formula & space group & system & functional & remark & result & experiment \\
\hline
zinc-blende GaP & F-43m & (110) surface, 17.3 Å film & PET-OMat-S (machine-learned potential) & - & surface energy γ 0.7 J/m2 & surface energy = 1.9 J/m² (zinc-blende, (110) face) \\
Ga4AlAs5 & Cm & (010) surface, 4.0 Å film & PBEsol & - & calculated energy gap 1.7 eV & Al0.2Ga0.8As (alloy, F-43m): band gap = 1.7 eV (film, host layers of quantum well solar cell) \\
ordered AlTe$_{0.25}$S$_{0.25}$Se$_{0.5}$ & P3m1, No. 156 & - & r2SCAN+D4 & - & heat of formation -0.7 eV atom⁻¹ & - \\
zincblende SiC & - & - & LDA & - & cell volume per atom 10 Å3/atom & volume = 10.35 Å³/atom (diffraction) \\
PbHgSeTe & P6$_3$mc, No. 186 & nanosheet, N = 2 layers & PBE+D3 & doubtful & electron affinity (EA) 5.4 eV & - \\
Chevrel-phase Mo$_6$SnS$_8$ & - & - & revTPSS & doubtful & D(E) averaged from about 0.4 eV below to about 0.4 eV above E$_F$ 0.465 states/eV per atom & - \\
W$_2$MoS$_6$ & - & neutral molybdenum-on-sulfur antisite defect (next to 2 Mo and 1 W) in a sheet, 27 atoms per supercell & PBE & - & calculated largest spacing between adjacent energy levels near the Fermi level 0.576 eV; calculated electronic gap between occupied and empty levels 0.315 eV & - \\
HfSiC$_2$ & R3m, No. 160 & (11$\bar{2}$0) face, thickness t = 9.9 Å & HSE06@PBE & - & IP 4.1 eV & - \\